According to DFT (r2SCAN), Mo6SnGe in P4/mmm has a bulk modulus K of 230 GPa.
At the SevenNet-l3i5 (machine-learned potential) level, Cu₇Rh₂ in Fmmm shows an atomic volume of 12.6 Å³ per atom.
At the TASK level, Al2CS in I-42d shows a computed energy band gap of 2.59 eV.
According to BEEF-vdW, AlGa₂P₂As in I4/mmm has a formation energy of -0.05 eV per atom.
At the DFT (r2SCAN) level, Sr₅B₃O₉F in Cm shows a computed energy band gap of 4.37 eV.
According to AK13, CH₄N₂Te in P2₁2₁2 (P = 0.5 GPa) (remark: doubtful) has a hole conductivity effective mass (directional harmonic mean) of 1.303 mₑ.
At the DFT (PBEsol) level, Ni₂PtCo in P4/mmm (remark: doubtful) shows a mean Fermi speed of 2.521 10⁵ m/s.
At the HSE06+D3(BJ) level, C₁₂H₁₂N₂Te₂ in P-1 ([001] axis strained uniaxially by -1.2%) shows an electron band mass of 1.27 mₑ.
According to GFN1-xTB (tight binding), HfTi5C4 in P3m1 (at 8 GPa) has an atomic volume of 12.2 Å³ per atom.
At the PET-MAD-S 1.6 (machine-learned potential) level, Be4CdTe5 in P3m1 shows an atomic volume of 25.0 Å³ per atom.
At the DFT (r2SCAN) level, ZrLiCsF₆ in P-31c shows a hole conductivity effective mass (directional harmonic mean) of 2.070 mₑ and a relative energy E_rel (reference: P312 ordering) of -0.213 meV atom⁻¹.
According to r2SCAN-L, WCrB₈ in Pmn2₁ has a DOS within ~0.4 eV of E_F of 0.129 states/eV per atom.
According to DFT (r2SCAN), Sn₂ZnMgAs₄ in Ama2 has a relative energy E_rel (reference: I-4 ordering) of 30.28 meV atom⁻¹.
According to MACE-MPA-0+D3(BJ) (machine-learned potential), Li₉NSe₃ in Pm-3m has an atomic volume of 13.1 Å³ per atom.
According to hybrid DFT (HSE06), ThSi2-type YSi₂ ((110)-plane biaxial strain: +1%, cell clamped out of plane) has a DOS within ~0.2 eV of E_F of 0.266 states/eV per atom, a ΔE vs. the undeformed cell of 2.400 meV atom⁻¹ and a mean in-plane stress σ_∥ (positive = tensile) of 2.075 GPa.
At the DFT (PBEsol) level, NiUSb₂ in P4/nmm (remark: not the ground state) shows a calculated density of 10.90 g/cm^3, a ⟨d_NN⟩ of 2.793 Å, a cell parameter a of 4.298 Å, a c-axis length of 8.911 Å and a mean bond length between the Ni site and its 4 nearest neighbours of 2.585 Å. Experiment gives it a = 4.322, c = 9.081 Å.
At the DFT (r2SCAN) level, NiPtIr₂ in Pmm2 shows a calculated density of 19.41 g/cm^3, a ⟨d_NN⟩ of 2.601 Å, a cell parameter a of 2.717 Å, a unit cell dimension b of 3.753 Å, a c-axis length of 5.354 Å and a minimum nearest-neighbour distance for Pt of 2.626 Å.
According to mTASK, CoAuCuBi3 in P-3m1 (at 3 GPa) has a DOS within ~0.4 eV of E_F of 0.524 states/eV per atom.
At the DFT (PBEsol) level, Bi₄Sr₄K₂RbCs in I4mm ((001)-plane biaxial strain: +1.6%, cell clamped out of plane) shows an electron band mass of 0.15 mₑ.
According to DFT (r2SCAN), TiNb₂O₆ in C2/c has a formation energy of -2.95 eV per atom.
At the rev-vdW-DF2 level, CoNiCl6 in R3m shows a spin polarization ratio near the Fermi energy of 45.68 %, a maximum spin magnetic moment on a single atom of 0.750 μB and a relative energy E_rel (reference: P-31m ordering) of 0.935 meV atom⁻¹.
At the rVV10 level, C6H16O4P2 in P-1 shows a cell parameter a of 4.891 Å, a unit cell dimension b of 6.289 Å, a c-axis length of 8.833 Å, a calculated density of 1.451 g/cm^3 and a ⟨d_NN⟩ of 1.127 Å. As measured, it has a = 5.109, b = 6.242, c = 8.88 Å (single crystal, 294.2 K, single-crystal X-ray diffraction, on the paper's own axes).
At the PET-OMat-S (machine-learned potential) level, Hg₄BeS₅ in R3m shows an atomic volume of 24.3 Å³ per atom.
According to DFT (PBEsol), Pt5Mn in P4/mmm (remark: not the ground state) has a c13 of 198.9 GPa, a c33 of 332.6 GPa, a c44 of 84.17 GPa, a maximum spin magnetic moment on a single atom of 3.483 μB, a Poisson's ratio (Voigt–Reuss–Hill average) of 0.357 and an isotropic aggregate V_P of 4.231 km s⁻¹.
At the DFT (r2SCAN) level, CdPb₃S₄ in Pmn2₁ shows an atomic volume of 25.4 Å³ per atom.
According to DFT (r2SCAN), In₆AgCuNi₄ in P2/m has an atomic volume of 18.1 Å³ per atom.
At the SCAN+rVV10 level, Sn2STe in Amm2 shows a median of the energy distribution of optical transitions of 1.472 eV.
According to rVV10, Pb₂GeBr₆ in R-3m has a polycrystalline shear modulus in the Voigt-Reuss-Hill approximation of 8.38 GPa, an aggregate Young's modulus Y (VRH) of 21.93 GPa, a c11 of 35.01 GPa, a c12 of 13.24 GPa and a c13 of 13.61 GPa.
According to PBEsol+D3, HgCd₂O₃ in Imm2 (remark: doubtful: it includes the strain energy of another functional's geometry) has a formation energy of -0.77 eV per atom.
At the MACE-MPA-0 (machine-learned potential) level, ZnPdLa₂As₂O₂ in P-4m2 shows a bulk modulus K of 85 GPa.
According to rSCAN, ZnSnPb₂S₄ in P4/mmm has a computed minimum direct energy gap of 0.319 eV.
According to DFT-LDA, GaCd₂CuS₄ in Pmn2₁ has an electron band mass of 0.11 mₑ.